When S (native sulfur, Fddd) at ambient pressure is measured, the band gap is 2.6 eV (approximate). With HSE06+D3, we obtain for S (space group R3̄) (P = 1.5 GPa) a theoretical energy band gap of 3.16 eV.

With r2SCAN meta-GGA, we obtain for Ru₅Mo (space group Cmmm) (biaxially strained by +2% in the (001) plane) an a-axis length of 3.888 angstrom, a b-axis lattice constant of 11.74 angstrom, a lattice constant c of 3.731 angstrom, a density ρ of 11.72 g/cm3, a nearest-neighbor distance averaged over all atoms of 2.675 angstrom and a distance from ruthenium to the closest atom in its first coordination shell of 2.665 angstrom.

With DFT (PBEsol), we obtain for Ir₇Cr (space group Fm3̄m) (biaxially strained by -1.5% in the (111) plane) a DOS within ~0.2 eV of E_F of 0.873 states/eV per atom, a spin polarisation of the electronic states near the Fermi level of 9.70 %, a largest on-site spin moment of 1.581 Bohr magnetons, a uniaxial magnetocrystalline anisotropy constant K_u (positive for easy axis) of 0.129 MJ/m³, an element-resolved orbital moment for the most magnetic element of 0.057 Bohr magnetons and a total energy per atom referenced to zero strain of 16.59 meV atom⁻¹.

Experiment gives CO2 (Pa-3) a volume of 14.82 Å³/atom (150 K, diffraction). With r2SCAN+D3(BJ), we obtain for CO₂ phase III (remark: doubtful: two programs disagree under rVV10) an atomic volume of 13.9 Å³ per atom.

Calculations on Ag₃Co₆Ru (space group P3m1) ([11̄00] axis strained by +3.6%, remaining dimensions unchanged) with r2SCAN meta-GGA yield a theoretical energy band gap of 0.00 eV.

Calculations on ordered Si₀.₅Ge₂.₅N₄ (space group Pm) (+1.8% [001]/[010] shear strain) with TASK yield a theoretical energy band gap of 3.96 eV.

Calculations on IrN₂ (space group P2₁/c) (under uniaxial strain of +0.5% in the [010] direction) with HSE12s yield a theoretical minimum direct band gap of 1.763 eV.

With vdW-DF, we obtain for AlCuMg₂Se₄ (space group I4̄2m) a hole eff. mass (directional harmonic avg.) of 1.019 m_e, a Voigt–Reuss–Hill shear modulus of 19.25 GPa, a Young's modulus E in the Hill approximation of 50.85 GPa, a c11 of 62.92 GPa and a c12 of 39.63 GPa.

Calculations on Sn₄S₄SeTe₃ (space group P3m1) (biaxially strained by +1% in the (0001) plane) with r2SCAN+D3(BJ) yield an a-axis length of 3.877 angstrom, a lattice constant c of 25.02 angstrom, a density ρ of 5.428 g/cm3, a nearest-neighbor distance averaged over all atoms of 2.719 angstrom, a distance from tin to the closest atom in its first coordination shell of 2.628 angstrom and a longest Sn bond length in the first coordination shell of 2.894 angstrom.

With DFT (PBEsol), we obtain for Co₃Mn₂Ge (space group P3̄m1) a density ρ of 8.851 g/cm3, a nearest-neighbor distance averaged over all atoms of 2.437 angstrom, an a-axis length of 3.984 angstrom, a lattice constant c of 4.904 angstrom and an average Mn-site bond length (14 nearest neighbors) of 2.605 angstrom.

Calculations on Sc2O3 (space group Pbca) (+2.4% biaxial strain in the (100) plane) with HSE06 hybrid DFT yield a longest O bond length in the first coordination shell of 2.269 angstrom and a (100) out-of-plane strain of -1.803 %.

When unstrained Ni2Si (Pnma) is measured, the band gap is 0 eV (metallic, no gap). Calculations on δ-Ni₂Si (biaxially strained by -2.25% in the (100) plane) with r2SCAN meta-GGA yield a theoretical energy band gap of 0.00 eV.

Calculations on SnCu₂SiP₄ (space group C2) with DFT (PBEsol) (remark: doubtful: the average over energy may be far from the value at the Fermi level itself, and can even change the other way) yield a DOS within ~0.4 eV of E_F of 0.432 states/eV per atom.

Calculations on cubic PbCsBr₃ (space group Pm3̄m) ([001] axis strained by -4.5%, remaining dimensions unchanged) with PET-OMAD-S (machine-learned potential) yield a total energy per atom referenced to zero strain of 15.51 meV atom⁻¹ and a uniaxial stress (tension positive) of -2.983 GPa.

Calculations on GeIn₄STe₆ (space group P3̄m1) (biaxially strained by -1% in the (0001) plane) with HSE06 hybrid DFT yield a DOS within ~0.4 eV of E_F of 0.157 states/eV per atom.

Calculations on Pd4Al3Ga3 (space group P2/c) with PET-OMAD-S (machine-learned potential) yield an atomic volume of 15.9 Å³ per atom.